Calculated properties

Q: What does PBEsol give for tetragonal ZrVC2 in P4/mmm, #123?
A: The C13 is 109.0 GPa, the C33 is 578.0 GPa, the C44 is 163.2 GPa, the directionally averaged bare plasma frequency is 4.617 eV, the ħω_p,ab is 4.161 eV and the Drude plasma energy ħω_p along the c axis is 5.415 eV.

Task: estimate the r2SCAN result for rhombohedral Hf2CN in R3m, #160.
Answer: atomic volume 15.2 A^3/atom

Task: estimate the PBEsol result for cubic ZrCoP in F-43m, #216.
Answer: formation energy -1.06 eV atom⁻¹

Q: What does PBEsol give for YPt2 in Fd-3m?
A: The average DOS within approximately ±0.2 eV of the Fermi level is 0.550 states/eV per atom, the directionally averaged bare plasma frequency is 3.708 eV and the directionally averaged resistivity–mean free path product is 17.02 10⁻¹⁶ Ω m².

Task: estimate the PET-OMAD-S (machine-learned potential) result for trigonal NbRe2 in P-3m1, #164.
Answer: atomic volume 15.4 A^3/atom

Task: estimate the r2SCAN result for B2 ScCd in Pm-3m, #221 (remark: doubtful).
Answer: ρ(300 K) 18.4 micro-ohm cm

Q: What does PBE+D3 give for cubic NaLi3I4 in Pm-3m, #221?
A: The bulk modulus B is 23 GPa.

Q: What does PBE give for InP (indium phosphide) (uniaxial [001] strain of +1.5%)?
A: The atomic volume is 26.6 A^3/atom.
Experiment gives unstrained InP (F-43m) a volume of 25.03 Å³/atom (diffraction).

Q: What does PBE give for tetragonal Ti2CuGa in P4/mmm, #123?
A: The average DOS within approximately ±0.2 eV of the Fermi level is 0.917 states/eV per atom.

Task: estimate the PET-OMAD-S (machine-learned potential) result for tetragonal TlGaSe2 (thallium gallium diselenide) in I4/mcm, #140.
Answer: min. optical phonon freq. at Γ (imag. as negative) 16.76 cm-1

Q: What does r2SCAN give for beta-cobalt aluminide (uniaxial [001] strain of +2%)?
A: The theoretical energy gap is 0.00 eV.
Experimentally, unstrained CoAl (Pm-3m) has a band gap of 0 eV (metallic, no gap).

Q: What does MACE-MPA-0+D3(BJ) (machine-learned potential) give for vacancy-ordered double perovskite rubidium hexabromopalladate in Fm-3m, #225?
A: The atomic volume is 31.0 A^3/atom.
When Rb2PdBr6 (Fm-3m) is measured, the volume is 27.94 Å³/atom (diffraction).